Calculated properties

When InTe (P63/mmc) is measured, the band gap is 2.1 eV (film, 1 layer, scanning tunnelling spectroscopy). Calculations on indium monotelluride in P6_3/mmc, No. 194 with HSE06 hybrid DFT yield a theoretical direct band gap of 1.014 eV.
With r2SCAN meta-GGA, we obtain for ordered HgSe0.5Te0.5 in P3m1, No. 156 (remark: without LO-TO splitting) a highest-frequency Γ mode without LO–TO splitting of 158 cm-1.
In experiments on unstrained ZrTiO4 (orthorhombic, Pbcn), the density is 5.06 g/cm³. With DFT (PBE), we obtain for ZrTiO4 in Pmn21 (-1% biaxial strain in the (001) plane) a unit-cell edge length a of 3.110 angstrom, a b lattice parameter of 9.445 angstrom, a c of 4.814 angstrom, a ρ of 4.770 g cm⁻³, a ⟨d_NN⟩ of 2.002 angstrom and a minimum first-shell distance around Ti of 1.939 angstrom.
Calculations on SnCdSeTe in R3m, No. 160 with DFT (PBEsol) yield an electronic density of states near the Fermi level (within about 0.2 eV) of 0.186 states/eV per atom and a Fermi velocity averaged over the Fermi surface of 5.265 10⁵ m/s.